{"formula": "AgCuNiF6", "sg": "P-31c", "xc": "r²SCAN+U", "remark": "without LO-TO splitting", "highest-frequency Γ mode without LO–TO splitting [cm⁻¹]": 461}
{"formula": "SrSnS2", "sg": "Cm", "xc": "r²SCAN+rVV10", "remark": "has imaginary modes; without LO-TO splitting", "highest-frequency Γ mode without LO–TO splitting [cm⁻¹]": 220}
{"formula": "BaCaCo2F8", "sg": "P-1", "xc": "r²SCAN+U", "remark": "without LO-TO splitting", "highest-frequency Γ mode without LO–TO splitting [cm⁻¹]": 468}
{"formula": "Ca2LaAgS4", "sg": "P2/m", "xc": "r2SCAN", "remark": "has imaginary modes; without LO-TO splitting", "highest-frequency Γ mode without LO–TO splitting [cm⁻¹]": 293}
{"formula": "pyrite-type NiS2", "sg": "Pa-3", "lab value": "highest zone-centre phonon = 490 cm⁻¹ (Raman)", "xc": "r2SCAN", "remark": "without LO-TO splitting", "highest-frequency Γ mode without LO–TO splitting [cm⁻¹]": 496}
{"formula": "Fe8N", "sg": "I4/mmm", "xc": "r2SCAN", "remark": "without LO-TO splitting", "highest-frequency Γ mode without LO–TO splitting [cm⁻¹]": 699}
{"formula": "La2ScAlO6", "sg": "P21/c", "xc": "r2SCAN", "remark": "without LO-TO splitting", "highest-frequency Γ mode without LO–TO splitting [cm⁻¹]": 720}
{"formula": "Zn2GeSe4", "sg": "I-4", "xc": "r2SCAN", "remark": "without LO-TO splitting", "highest-frequency Γ mode without LO–TO splitting [cm⁻¹]": 285}
{"formula": "Na2PtO3", "sg": "Fddd", "xc": "r2SCAN", "remark": "without LO-TO splitting", "highest-frequency Γ mode without LO–TO splitting [cm⁻¹]": 587}
{"formula": "Al2AsP", "sg": "I-42d", "xc": "r2SCAN", "remark": "without LO-TO splitting", "highest-frequency Γ mode without LO–TO splitting [cm⁻¹]": 426}
{"formula": "NiTi2S4", "sg": "C2/m", "xc": "r2SCAN", "remark": "without LO-TO splitting", "highest-frequency Γ mode without LO–TO splitting [cm⁻¹]": 389}
{"formula": "LaBiSe3", "sg": "P2_1/m", "xc": "r²SCAN+rVV10", "remark": "without LO-TO splitting", "highest-frequency Γ mode without LO–TO splitting [cm⁻¹]": 188}